Computed values

- hafnium monosilicide (Cmmm, No. 65): PET-OMAD-S (machine-learned potential) mean atomic volume 17.2 Å³/atom; vs expt.: HfSi (Pnma): volume = 16.97 Å³/atom (diffraction)
- LiTlSnSb2 (P-4m2): MACE-MPA-0 (machine-learned potential) mean atomic volume 36.0 Å³/atom
- HfNb$_{5}$C$_{3}$N$_{3}$ (Cm, No. 8): WC mean atomic volume 11.1 Å³/atom
- HfZrTi$_{2}$Si$_{4}$ (Pm, No. 6): MACE-MPA-0 (machine-learned potential) mean atomic volume 16.2 Å³/atom